DFT results

chalcopyrite MgSiN2, substitutional Al on the Si site (AlSi), x_Al = 25% / HSE06 / computed largest spacing between adjacent energy levels near the Fermi level 3.959 eV / computed energy of the lowest unoccupied state relative to the highest occupied state 0.000 eV / total magnetic moment per cell 1 μ_B / maximum local spin moment 0.199 μ_B; vs expt.: undoped MgSiN2 (Pna21): band gap = 5.6 eV (X-ray emission and absorption)
SnSi5 in P3m1, (11-20) surface, 7.9 Å film, hydrogen-capped / PBEsol / ionization potential 4.66 eV
ScBC, (11-20) film, approximately 7 Å thick / optB88-vdW / WF 3.78 eV
rock salt HfN / PBE / unit-cell parameter a 4.544 Å / theoretical density 13.63 g/cm^3 / average nearest-neighbor distance 2.272 Å / mean separation ⟨d⟩ between hafnium and its 6 closest neighbors 2.272 Å; vs expt.: a = 4.525 Å (rock-salt), density = 13.94 g/cm³ (cubic, theoretical density)
Sc2BiSbSe2Te4, sheet / PBEsol / ionization potential 5.41 eV
WMo3S12 in P4 / TPSS (remark: doubtful: it includes the strain energy of another functional's geometry) / E_mix (ref. WS3 and MoS3, both P4/ncc) -0.022 meV/atom
W2MoGe2Si4 in Fmm2, neutral Si vacancy (next to 2 Ge, 3 Mo, 3 Si and 2 W), 27-atom cell / r²SCAN / average DOS within approximately ±0.4 eV of the Fermi level 0.344 states/eV per atom
AlTh2 in I4/mcm, (101) surface, d_slab = 11.2 Å / r²SCAN / WF 3.13 eV
2H-MoS2 in P63/mmc, Cl substituting for S, under +1.5% of biaxial strain in the (0001) plane, 1 in 16 / PET-OMat-S+D3(BJ) (machine-learned potential) / substitution energy 0.42 eV
Al2PSb in P3m1, (11-20) surface, d_slab = 10.2 Å / LDA (remark: doubtful: it includes the strain energy of another functional's geometry) / surface energy 0.62 J/m^2
MoW2 in Cmmm, (010) surface, d_slab = 9.5 Å / PBE (remark: doubtful) / average DOS within approximately ±0.2 eV of the Fermi level 1.003 states/eV per atom
Ti2VC3 in Immm / PBE / average DOS within approximately ±0.4 eV of the Fermi level 0.318 states/eV per atom
rutile-type SiO2, (100) surface, d_slab = 6.3 Å / HSEsol / computed band gap Eg 6.50 eV; vs expt.: bulk SiO2 (P42/mnm): optical gap = 8.75 eV (single crystal, 290 K, optical absorption threshold)
NiCoCs2Cl6 in P-3m1, neutral Cl vacancy (VCl), relative to the pure elements, supercell of 30 atoms / r²SCAN (remark: doubtful: it includes the strain energy of another functional's geometry) / E_form 2.70 eV
InNi2La2 in P4/mbm, (100) surface, d_slab = 7.5 Å / r²SCAN / average DOS within approximately ±0.2 eV of the Fermi level 0.718 states/eV per atom
half-Heusler ZrNiSn in F-43m, (110) surface, 10.7 Å film / PBE (remark: doubtful: it includes the strain energy of another functional's geometry) / surface energy 1.86 J/m^2
BiNaTe2 in R3m, (11-20) surface, d_slab = 10.5 Å / PBEsol / average nearest-neighbor distance 2.918 Å / film thickness t from the outermost nuclear positions 8.812 Å / smallest interatomic separation 2.754 Å
Tl2CdGeTe4 in I-42m / PBEsol / unit-cell parameter a 8.324 Å / cell parameter along the c axis 6.993 Å; vs expt.: a = 8.383 Å
Ta4BC in I422 / optB88-vdW / average DOS within approximately ±0.4 eV of the Fermi level 0.440 states/eV per atom
NiPdSi2 in P21, (100) surface, d_slab = 4.5 Å / PET-OMat-S (machine-learned potential) / surface energy 0.68 J/m^2
Co2Cu in P-3m1, (10-10) surface, 4.3 Å film / PBEsol / surface energy 2.61 J/m^2
In3PAs2 in P3m1 / PBEsol / average volume per atom 27.1 Å3/atom
Bi2SO5 in Aem2 / r²SCAN+D3(BJ)-ATM / computed largest spacing between adjacent energy levels near the Fermi level 3.138 eV / computed energy of the lowest unoccupied state relative to the highest occupied state 3.138 eV
Ga3As2Sb in I-4m2, (100) surface, d_slab = 8.4 Å / PET-OMat-S+D3(BJ) (machine-learned potential) / surface energy 0.72 J/m^2
Nb3TaC4 in P-6m2, neutral B in an interstitial position (B_i), 32-site supercell / RPBE / average DOS within approximately ±0.4 eV of the Fermi level 0.345 states/eV per atom
KF in Fm-3m, (001) surface, d_slab = 21.3 Å / WC / E_vac − E_CBM 0.67 eV
Al5AsP4 in Cm / PBE / computed band gap Eg 1.32 eV
SrPbTi2O6 in Fm-3m / WC / computed band gap Eg 1.86 eV; vs expt.: Pb0.5Sr0.5TiO3 (alloy): optical gap = 3.55 eV (film)
NbAu3Se2S2 in Cmm2 / PW91 / me* 0.22 m_e
C49 TiSi2 in Cmcm, (001) surface, 3.6 Å film / PBEsol / WF 4.37 eV; vs expt.: TiSi2 (Fddd): work function = 3.95 eV
HfTiO4 in P21, (001) surface, 15.2 Å film / LDA+U / E_vac − E_CBM 1.47 eV
NiCoFe2 in P4/mmm, (110) surface, d_slab = 8.2 Å / LDA / total magnetic moment per atom 1.97 μ_B/atom